CsGdP4O12 (P21/c): theory against experiment

Volume: calculated: r²SCAN 13.87 Å³/atom | measured: 13.74 Å³/atom (292 K, diffraction)